crystal  space group  system  theory  remark  result  observed
BaSrZr2O6  R3m  -  DFT (PBEsol)  without LO-TO splitting  highest-frequency Γ mode without LO–TO splitting 819 1/cm  -
Zr3SiO8  P-43m  +3.6% uniaxial strain along [110]  HSE06@PBE  -  calculated band gap 5.63 eV  -
GdCu5  P6/mmm  -  r2SCAN meta-GGA  -  mean atomic volume 14.7 Å^3/atom  volume = 14.93 Å³/atom (diffraction)
HfSiC2  P63mc  -  DFT (PBE)  -  lowest q = 0 optical phonon frequency ν_opt (minus sign if imaginary) 20.68 1/cm  -
CdSnO2  P4/nmm  -  PET-OMat-S (machine-learned potential)  -  mean atomic volume 20.8 Å^3/atom  -
NbGeO4  I-4m2  -  DFT-LDA  -  mean atomic volume 12.1 Å^3/atom  -
CaSO4  F-43m  +2% uniaxial strain along [111], other dimensions held  RPBE  without LO-TO splitting  highest-frequency Γ mode without LO–TO splitting 1044 1/cm  unstrained CaSO4 (Cmcm): highest zone-centre phonon = 1160 cm⁻¹ (Raman)
Al3P2As  P3m1  -  r2SCAN meta-GGA  -  ΔH_f -0.70 eV atom⁻¹  -
hexagonal BN  -  +2% biaxial strain in the (0001) plane, other dimensions held  HSE06@PBE  -  calculated smallest direct gap 4.658 eV  BN (hexagonal (layered), P63/mmc): smallest direct gap = 6.42 eV (film, 300 K, photocurrent excitation spectroscopy)
Ni3IrGe2Si2  I4mm  -2% uniaxial strain along [110]  DFT (PBE)  -  mean atomic volume 13.1 Å^3/atom  -
NaTi2CAs  P4mm  on the lattice of NaTi2CP  MACE-MPA-0 (machine-learned potential)  -  lowest q = 0 optical phonon frequency ν_opt (minus sign if imaginary) 116.0 1/cm  -
ZrTe2  P-3m1  +2.25% biaxial strain in the (0001) plane, other dimensions held  PBE+D3(BJ)  without LO-TO splitting  highest-frequency Γ mode without LO–TO splitting 215 1/cm  -
CSi4  C2/m  -  PET-OMat-S (machine-learned potential)  -  mean atomic volume 14.4 Å^3/atom  -
Sr2HfNbO6  P4/mmm  -  DFT (PBE)  -  ΔH_f -3.09 eV atom⁻¹  -
ScBiSe2Te  R3m  -  PBE+D3(BJ)  -  volumetric mass density 6.578 g/cc; nearest-neighbor distance averaged over all atoms 2.823 angstrom; unit-cell parameter a 4.040 angstrom; lattice constant c 28.90 angstrom; mean bond length between the Bi site and its 6 nearest neighbours 2.980 angstrom  -
layered Li2MnO3  C2/m  -  RPBE  not the ground state  calculated band gap 1.58 eV  band gap = 2.17 eV (powder, diffuse reflectance)
cubic LuH2  -  -0.75% biaxial strain in the (110) plane  r2SCAN meta-GGA  -  mean atomic volume 10.3 Å^3/atom  unstrained LuH2 (Fm-3m): volume = 10.62 Å³/atom (diffraction)
NiGa2Se4  I-42m  +1% biaxial strain in the (001) plane  DFT (PBE)  -  density of states within about 0.2 eV of the Fermi energy 0.604 states/eV per atom; spin polarization P close to the Fermi level -72.73 %; highest spin moment of any atom 1.091 μB; strain energy 0.821 meV per atom; average in-plane stress (σ_xx + σ_yy)/2 (tensile > 0) 0.558 GPa  -
rhombohedral In2O3  -  -1.6% biaxial strain in the (0001) plane  DFT (PBEsol)  -  lowest q = 0 optical phonon frequency ν_opt (minus sign if imaginary) 123.2 1/cm  -
HfSSe  -  atomically thin sheet, -1% biaxial strain in its plane  DFT (PBEsol)  -  E_vac − E_CBM 5.08 eV  -
HfZr  P-6m2  at 3 GPa  DFT (PBE)  -  mean atomic volume 22.3 Å^3/atom  -
RbLuSe2  R-3m  -  PW91  -  mean atomic volume 29.9 Å^3/atom  volume = 29.06 Å³/atom (153 K, diffraction)
LiY2ZnIn2  P-6m2  -  DFT (PBE)  -  calculated band gap 0.00 eV  -
SrAl2TiO6  R32  -  SevenNet-l3i5 (machine-learned potential)  without LO-TO splitting  highest-frequency Γ mode without LO–TO splitting 805 1/cm  -